Computed values

Task: estimate the r²SCAN + spin-orbit coupling result for free holes in BiGa2OF7 (Imm2).
Answer: thermoelectric power (TEP) at 900 K with doping of 1e+18 per cubic centimetre 811 uV/K, thermoelectric power (TEP) at 900 K with doping of 1e+19 per cubic centimetre 613 uV/K, thermoelectric power (TEP) at 900 K with doping of 1e+20 per cubic centimetre 414 uV/K and thermoelectric power (TEP) at 900 K with doping of 1e+21 per cubic centimetre 211 uV/K

Q: What does DFT (r2SCAN) give for Mo3Se2S4 (P-6m2)?
A: The refractive index for light polarized perpendicular to the c axis is 3.846 and the refractive index for polarisation parallel to the c-axis is 2.309.

Task: estimate the r²SCAN+U result for Cs4Co3F10 (P-1) (at 300 K).
Answer: a-axis lattice thermal conductivity 0.86 W/mK, lattice thermal conductivity along the b axis 0.62 W/mK and κL along c 0.81 W/mK

Task: estimate the hybrid DFT (HSE06) result for CsSn2Cl5 (I4/mcm).
Answer: electronic dielectric constant 3.70, real part of the refractive index 1.92, n_max − n_min 0.228, sub-gap reflectivity R 0.100 and electronic dipole polarizability 27.2 Å³ per formula unit

Q: What does DFT (r2SCAN) give for cristobalite-type BPO4 (I-4)?
A: The temperature derivative of the energy gap at room temperature is -0.89 meV/K, the zero-point motion correction to the bandgap is -1042 meV, the total bandgap shift (zero-point + thermal) at room temperature is -1176 meV, the change in band gap from 0 to 300 K is -134 meV and the orientationally averaged clamped-ion permittivity is 2.50.
In experiments on it, the electronic permittivity is 2.7 (tetragonal I-4, single crystal, in the basal plane, 300 K, FTIR reflectivity).

Task: estimate the DFT (r2SCAN) result for 6R-CaSi2 (R-3m).
Answer: root mean square atomic displacement (Ca, ∥ c, 298 K) 0.092 Å, root mean square atomic displacement (Ca, ⊥ c, 298 K) 0.095 Å, root mean square atomic displacement (Si, ∥ c, 298 K) 0.090 Å and root mean square atomic displacement (Si, ⊥ c, 298 K) 0.082 Å

Q: What does r²SCAN+U give for FeIn2O4 (I41/amd) (at a temperature of 600 K)?
A: The lattice contribution to the thermal conductivity is 4.9 W/mK, the lattice thermal conductivity without isotope scattering is 4.9 W/mK, the κL at 100 nm grain size is 3.2 W/mK, the phonon thermal diffusivity Dph is 1.6 mm²/s, the volumetric specific heat at constant volume is 3.01 MJ/(m³ K) and the anharmonic phonon line width in % of frequency (heat-capacity-weighted average) is 4.7.

Q: What does DFT (r2SCAN) give for sulvanite Cu3NbSe4 (P-43m) (remark: signs depend on the cell's orientation)?
A: The electronic part of the linear electro-optic coefficient r41 is 0.92 pm/V.